Simulation summary

crystal  symmetry  case  theory  remark  result  experiment
Na2Pb2Se3  C2/m  -  BLYP  -  hole mass (harmonic mean over directions) 0.422 m_e  -
ScRh$_2$PtB  P4/mmm, No. 123  -  HSE06  -  formation energy -1.02 eV per atom  -
LiHfPtIn  F-43m  -  r2SCAN+rVV10  -  formation energy -0.84 eV per atom  -
ZnPb$_3$Te$_4$  R3m, No. 160  -  HSE06  -  mean electron effective mass 0.44 electron masses  -
Co$_2$Cd$_2$Ge  P$\bar{3}$m1, No. 164  -  HSE06  -  density of states within about 0.2 eV of the Fermi level 0.496 states/eV per atom; shear modulus (Hill average) 39.62 GPa; Young's modulus (Hill average) 106.3 GPa; elastic constant C11 183.3 GPa; elastic constant C12 126.0 GPa; elastic constant C13 80.24 GPa  -
Al$_3$P$_2$As  P3m1, No. 156  +2.25% biaxial strain in the (0001) plane, other dimensions held  r²SCAN  -  energy relative to the unstrained cell 13.70 meV/atom; mean in-plane stress, positive in tension 4.385 GPa  -
Au$_7$Cu  Fm$\bar{3}$m, No. 225  -  PET-OMat-S (machine-learned potential)  -  volume 17.3 Å³ per atom  -
LaNiO$_3$  R$\bar{3}$c, No. 167  -  PBEsol+U  -  density of states within about 0.2 eV of the Fermi level 0.292 states/eV per atom  -
KLiZnS$_2$  I$\bar{4}$m2, No. 119  -  HSE06  -  formation energy -1.24 eV per atom  -
Sn$_2$O$_3$  R$\bar{3}$, No. 148  +1.2% biaxial strain in the (0001) plane  HSE06  -  calculated smallest direct gap 3.447 eV  -
GeSi8C  R3m  -  TM  doubtful: it includes the strain energy of another functional's geometry  formation energy 0.19 eV per atom  -
Pb$_4$CGe$_3$  P$\bar{4}$m2, No. 115  +3% biaxial strain in the (001) plane, other dimensions held  PBEsol  -  lowest optical phonon at the zone centre (negative if imaginary) 28.39 cm⁻¹  -
La$_3$Ga$_2$  I4/mmm, No. 139  -1.5% biaxial strain in the (001) plane  HSEsol  doubtful: it relaxed to a cell whose proportions differ from the given one's by over 8%  calculated band gap 0.00 eV  -
BaSr$_3$H$_4$As$_4$  Imm2, No. 44  -  MS-PBEl  -  hole mass (harmonic mean over directions) 0.545 m_e  -
Al$_2$B$_3$N$_5$  I$\bar{4}$m2, No. 119  -  PBEsol  -  volume 7.6 Å³ per atom  -
Ge$_2$Bi$_2$TeSe$_5$  Cm, No. 8  -  r2SCAN+rVV10  doubtful: it includes the strain energy of another functional's geometry  formation energy -0.34 eV per atom  -
Sr$_3$PdAl$_3$Ge$_2$  P$\bar{6}$2m, No. 189  -  HSE06  doubtful: it includes the strain energy of another functional's geometry  formation energy -0.56 eV per atom  -
CdHg$_5$S$_2$Se$_4$  P1, No. 1  -  Stillinger-Weber (force field)  -  bulk modulus 56 GPa  -
NaLiBe$_2$Sb$_2$  P$\bar{3}$m1, No. 164  +3.6% uniaxial strain along [11-20]  PET-OMAD-S (machine-learned potential)  -  energy relative to the unstrained cell 6.038 meV/atom; uniaxial stress, positive in tension 2.609 GPa  -
Au$_2$HgSiSSe$_3$  Cm, No. 8  -  DD-RSH-CAM  -  calculated band gap 1.78 eV  -
TaNi$_5$  Cmmm, No. 65  -2.25% biaxial strain in the (001) plane  HISS  -  density of states within about 0.2 eV of the Fermi level 0.393 states/eV per atom; energy relative to the unstrained cell 12.66 meV/atom; mean in-plane stress, positive in tension -8.136 GPa  -
K$_3$BrCl$_2$F$_6$  C2/m, No. 12  -  RS-DDH  -  calculated band gap 7.68 eV  -
Sn$_2$SiGe$_2$  Imm2, No. 44  -  SevenNet-l3i5 (machine-learned potential)  -  longitudinal speed of sound in a polycrystal 4.098 km/s; transverse speed of sound in a polycrystal 1.912 km/s; elastic Debye temperature 213.3 K  -
Cu2SiSe2Te  Imm2  -  HSE06  -  calculated band gap 0.95 eV  -
Fr$_2$YInI$_6$  Fm$\bar{3}$m, No. 225  -  SOGGA11  without LO-TO splitting  highest zone-center phonon frequency 138 cm⁻¹  -
YInGa$_2$N$_4$  I$\bar{4}$, No. 82  -2.4% biaxial strain in the (001) plane  r²SCAN  -  lattice constant a 4.773 Å; lattice constant c 9.610 Å; density 6.055 g/cm³; mean distance to the nearest neighbour 2.019 Å; shortest distance from In to its first shell of neighbours 2.167 Å; longest distance from In to its first shell of neighbours 2.167 Å  -
Pd5Sn  C2/m  +1.5% biaxial strain in the (010) plane  PBEsol  without LO-TO splitting  highest zone-center phonon frequency 210 cm⁻¹  -
BaRh$_2$O$_6$  P$\bar{3}$1m, No. 162  -  HSE06  without LO-TO splitting  highest zone-center phonon frequency 696 cm⁻¹  -
MnGa$_4$  Pnnm, No. 58  -  HSE06  not the ground state  calculated band gap 0.00 eV  MnGa4 (Im-3m): band gap = 0 eV (a metal, no gap)
Mo$_4$PdSi$_5$  P4/mmm, No. 123  -  PBEsol  -  bulk modulus 212 GPa  -
TiSi$_4$C$_5$  P3m1, No. 156  -  SevenNet-0 (machine-learned potential)  -  formation energy -0.27 eV per atom  -
Hg$_3$Sb$_2$Cl$_2$  P$\bar{1}$, No. 2  -  HSE06+D3(BJ)  -  volume 31.4 Å³ per atom  -